Q: What does MS2 give for a sheet of GaNaSSe (cell parameters taken from InGaSSe) (remark: doubtful)?
A: The work function is 7.59 eV.

Q: What does DFT (PBE) give for AgPt (No. 187)?
A: The formation energy is -0.03 eV per atom.

Q: What does PBE+U give for F$_{7}$Fe$_{2}$K$_{2}$Rb (No. 139)?
A: The largest spin moment on one atom is 3.770 μB.

Q: What does DFT (PBE) give for SnTiSi2O8 (I-4m2)?
A: The electron effective mass is 0.49 electron masses.

Task: estimate the MACE-MPA-0 (machine-learned potential) result for ordered CoGe$_{0.4}$Si$_{0.6}$ (No. 12) ((001)-plane biaxial strain: +1.5%, cell clamped out of plane).
Answer: energy relative to the unstrained cell 4.827 meV/atom and mean in-plane stress, positive in tension 4.240 GPa

Q: What does PET-OMat-S (machine-learned potential) give for MnP-type AsFe?
A: The formation energy is -0.20 eV per atom.
Experiment gives it a formation enthalpy of -43.51 kJ/mol (westerveldite, 298.15 K).

Q: What does DFT (PBEsol) give for CHf$_{6}$N$_{5}$ (No. 12) (-1.6% axial strain in the [100] direction)?
A: The density of states within about 0.4 eV of the Fermi level is 0.255 states/eV per atom.

Q: What does RPBE give for AlCoCu$_{2}$ (No. 99) (cell parameters taken from CoNiCu$_{2}$)?
A: The theoretical band gap is 0.00 eV.

Task: estimate the DFT (PBE) result for a sheet of GaS (uniaxial strain ε$_{yy}$ = -0.75%, y in-plane and ⊥ shortest lattice vector).
Answer: electron affinity 3.59 eV

Task: estimate the PBE+D3(BJ) result for chalcopyrite As$_{2}$CdSi (under biaxial strain of +4.5% in the (001) plane).
Answer: theoretical smallest direct gap 0.181 eV
Experimentally, unstrained As2CdSi (I-42d) has a band gap of 1.6 eV.

Task: estimate the DFT (PBE) result for stannite-type Cu$_{2}$S$_{4}$SnZn (under biaxial strain of +1.6% in the (100) plane).
Answer: theoretical band gap 0.00 eV

Task: estimate the rev-vdW-DF2 result for CSi (No. 194).
Answer: theoretical smallest direct gap 0.908 eV
As measured, CSi (3C, F-43m) has a smallest direct gap of 5.8 eV (X5v-X1c critical point transition, assigned with band calculation, reflectivity).

Task: estimate the DFT (r2SCAN) result for Si$_{11}$Sn (No. 21) (under biaxial strain of +0.75% in the (001) plane).
Answer: volume 16.5 Å³ per atom

Q: What does DFT (r2SCAN) give for Ba$_{4}$F$_{16}$Mg$_{3}$Ni (No. 8)?
A: The magnetic moment is 0.08 μB per atom.

Task: estimate the LAK result for ordered Hf$_{0.5}$Ti$_{0.5}$GeO$_{4}$ (No. 21).
Answer: theoretical band gap 3.46 eV

Task: estimate the rSCAN result for Cu3Au-type TiZn$_{3}$ (cell parameters taken from VZn$_{3}$).
Answer: density of states within about 0.2 eV of the Fermi level 0.707 states/eV per atom, mean Fermi velocity 3.920 10⁵ m/s, spin polarisation near the Fermi level -5.96 % and largest spin moment on one atom 0.129 μB